[PBE+D4] orthorhombic Al₃P₂As (Imm2): volume per atom = 21 A^3/atom
[EAM (force field)] orthorhombic PdAu (Imm2): volume per atom = 16 A^3/atom
[DFT (r2SCAN)] cubic Sc₃SnB (Pm3̄m), pressure: 6 GPa: volume per atom = 19 A^3/atom; vs lab value: Sc3SnB (Pm-3m) at ambient pressure: volume 19.10 Å³/atom (diffraction)
[DFT-PBEsol] monoclinic In₃P₂As (Cm), (001) biaxial strain, ε = -1%: volume per atom = 26 A^3/atom
[optB88-vdW] β-BiI: volume per atom = 41 A^3/atom; vs lab value: volume 39.78 Å³/atom (diffraction)
[TPSS] trigonal CdZn₂S₃ (P3m1), ε_[11̄00] = -2.4%, uniaxial: volume per atom = 22 A^3/atom
[PET-MAD-S 1.6 (machine-learned potential)] trigonal Zr₄Mo₂BN (P3̄m1): volume per atom = 17 A^3/atom
[DFT-PBE] orthorhombic BaTiO₃ (C222₁), ε_[001] = +0.5%, uniaxial: volume per atom = 14 A^3/atom; vs lab value: unstrained BaTiO3 (R3m): volume 12.83 Å³/atom (diffraction)
[DFT-PBE] hexagonal SnO₂ (P6₃/mmc): volume per atom = 30 A^3/atom; vs lab value: SnO2 (P42/mnm): volume 11.97 Å³/atom (diffraction)
[DFT-PBEsol] Mn3NiZn4 (Cmmm): volume per atom = 12 A^3/atom
[DFT-PBEsol] WTa5Cr2N8 (C2/m), spins ferromagnetic: volume per atom = 10 A^3/atom
[DFT-PBEsol] Zr4PtZn (C2/m), +2% biaxial strain in the (001) plane: volume per atom = 20 A^3/atom